Calculated properties

* Zr₂HfMg₂(001) slab (space group I4/mmm): r2SCAN surface energy γ 0.84 J m-2
* tetragonal spinel lithium manganese oxide: r2SCAN heat of formation -2.13 eV/atom [experimental value: LiMn2O4 (Fd-3m): formation enthalpy -1381 kJ/mol (298 K)]
* Y3Ge4 (space group Cmcm), (021) surface: r2SCAN surface energy γ 1.02 J m-2
* α-titanium(III) oxide: r2SCAN+rVV10 net magnetic moment μ 0.00 μ_B/atom
* CuTe2 (space group Pa-3): r2SCAN heat of formation -0.01 eV/atom
* AlTi4N3 (space group P63/mmc): PBEsol heat of formation -1.63 eV/atom
* HgAg₂SiSe₄ (space group I-4): r2SCAN atomic volume 25.9 Å^3/atom
* Sc3CuAl3Ge2 (space group P-62m): r2SCAN+rVV10 elongation of the crystal's equilibrium form 1.16, equilibrium crystal shape (ECS) flatness 1, dominant facet family's share of the equilibrium crystal shape (ECS) area 53 %, average surface energy γ_avg of the Wulff particle 1.476 J m-2, energy of formation of a 5 nm nanocrystal -0.499 eV/atom, sphericity of the equilibrium crystal shape 0.95
* Al₂GeSe (space group I-42d): the study of doping limits (r2SCAN, against HSE06's band edges) n-type doping limit below the conduction band minimum 0.29 eV, p-type pinning level E_pin − E_VBM 0.37 eV
* magnesium zirconate(20-25) slab (space group R-3): r2SCAN+rVV10 surface energy γ 1.50 J m-2
* KAuO (space group I4/mmm): HSE06 calculated minimum vertical gap between the valence and conduction bands 3.03 eV
* CdNi₂La₂ (space group Cmmm): r2SCAN shear modulus of elasticity 21 GPa, E 57 GPa